DFT results

formula & symmetry & system & experiment & functional & calculated smallest direct gap [eV] \\
\hline
LaScIn$_{2}$O$_{6}$ & No. 148 & uniaxial [11-20] strain of -1.6% & - & HSE06 hybrid DFT & 4.567 \\
CaO$_{2}$ & No. 15 & - & - & r²SCAN+rVV10 & 3.548 \\
Na$_{2}$HgSiS$_{4}$ & No. 121 & under uniaxial strain of -4.5% in the [110] direction, other dimensions fixed & - & DFT (PBEsol) & 1.745 \\
HfZr$_{2}$SnC$_{4}$ & No. 156 & - & - & DFT-LDA & 0.892 \\
Zr$_{3}$S$_{4}$Se$_{2}$ & No. 12 & constrained to the Sn$_{3}$S$_{4}$Se$_{2}$ lattice & - & r²SCAN+rVV10 & 0.949 \\
GeS & R-3m & - & GeS (Pnma): smallest direct gap 1.6 eV (single crystal, room-temperature absorption) & HSEsol+SOC & 0.728 \\
GePtS$_{2}$Se$_{2}$ & No. 44 & - & - & GW (G0W0 from r²SCAN) & 1.196 \\
Ag$_{2}$POF$_{5}$ & No. 44 & constrained to the Ag$_{2}$AsOF$_{5}$ lattice & - & GW (G0W0 from r²SCAN) & 5.329 \\
CsBr & No. 194 & initialized in the P63/mmc phase & CsBr (Pm-3m): band gap 7.5 eV (mean value) & QSGW & 7.288 \\
CsKPdC$_{2}$ & No. 156 & - & - & HSE06 hybrid DFT & 2.506 \\
CdSiN$_{2}$ & No. 122 & (001)-plane biaxial strain: -0.75% & - & PBE0 & 4.366 \\
InB$_{3}$N$_{4}$ & No. 115 & - & - & DD-RSH-CAM & 3.312 \\